| crystal | symmetry | system | theory | remark | computed bandgap energy [eV] | measured |
|---|---|---|---|---|---|---|
| InBSb2 | P3m1 | - | HSE06 | - | 0.0 | - |
| IrGe4(0 0 1) slab | Ccce | film thickness 8.5 Å | r2SCAN | - | 0.0 | - |
| RuRhZnSn | F-43m | - | HISS+SOC | - | 0.0 | - |
| Pd2HfSr | P4/mmm | - | PBEsol | - | 0.0 | - |
| Zr3NbCu2 | P4/mmm | (101) surface, 9.3 Å film | HSE06 | - | 0.0 | - |
| In2FeS4 | I-42m | - | PBEsol+DMFT | - | 0.8 | In2FeS4 (alloy, Fd-3m): band gap 1.45 eV (80 K, optical transmission) |
| ordered Ta0.75Nb0.25N | Imm2 | - | r2SCAN | - | 0.0 | - |
| NiRu2TiSi2 | P4mm | - | BEEF-vdW | - | 0.0 | - |
| Au2NbZr5 | P-4m2 | - | PBEsol | - | 0.0 | - |
| Fe4La4Si3Ge5 | Cm | - | HSE06 | - | 0.0 | - |
| Ru2WTa3(1 0 1) slab | P4/mmm | film thickness 6.0 Å | HSE06 | - | 0.0 | - |
| InTi4SbN2 | P-6m2 | - | PBEsol | - | 0.0 | - |
| In3AuNi2Y3(10-10) slab | P-62m | film thickness 19.5 Å | HISS | - | 0.0 | - |
| AlTaTi(10-10) slab | P63/mmc | film thickness 3.9 Å | PBEsol+DMFT | - | 0.0 | - |
| AuRb3I2(1 0 0) slab | I4/mmm | film thickness 7.6 Å | SOGGA | - | 2.6 | - |
| monoclinic NiMnLa2O6(0 1 0) slab | - | film thickness 8.1 Å | HSE06 | - | 2.3 | bulk NiMnLa2O6 (P21/c): band gap 1.4 eV |
| InZnRbAs2(1 0 0) slab | C2/m | film thickness 20.2 Å | HISS | - | 1.2 | - |
| Ni2TiSi6 | C2/m | - | HSE06 | - | 0.0 | - |
| Pt4ZrS5Se5 | Cm | nanosheet, layer number N = 1 | r2SCAN+D3(BJ) | - | 1.1 | - |
| Ga4Ba9(1 0 1) slab | I4/m | film thickness 10.4 Å | HISS | - | 0.0 | - |
| Ta4C2SbAs(11-20) slab | P-6m2 | film thickness 8.3 Å | HSE12s | - | 0.0 | - |
| Al2Ga2P3As(11-20) slab | P3m1 | film thickness 9.7 Å | HSE06 | - | 2.3 | - |
| RhV4(0 1 0) slab | C2/m | film thickness 6.2 Å | HSE06 | - | 0.0 | - |
| Rh3RuLa2Si2P2 | C2 | - | PBEsol+DMFT | - | 0.0 | - |
| Co2B(1 0 0) slab | I4/mcm | film thickness 9.8 Å | PBEsol+DMFT | - | 0.0 | bulk Co2B (I4/mcm): band gap 0 eV (a metal, no gap) |
| PdSrP | Amm2 | - | HISS | - | 0.0 | - |
| Cd4Rb2Cs2SbAs3 | I4mm | - | HSE06 | - | 0.7 | - |
| NiSrF4(0 1 0) slab | Cmc21 | film thickness 21.5 Å | r2SCAN | not the ground state | 2.7 | - |
| TaNbPd | P4/nmm | (100) surface, 4.9 Å film | HSE06 | - | 0.0 | - |
| BiSc5 | Cmmm | - | HISS | - | 0.0 | - |
| Sc3CP | Cmcm | (110) surface, 13.3 Å film | HSE03 | - | 0.0 | - |
| CuNiLaSi2 | - | (100) thin film, roughly 8 angstroms thick, using the ordered phase's crystallographic axes, outermost copper atoms replaced by gold | HSE06 | - | 0.0 | - |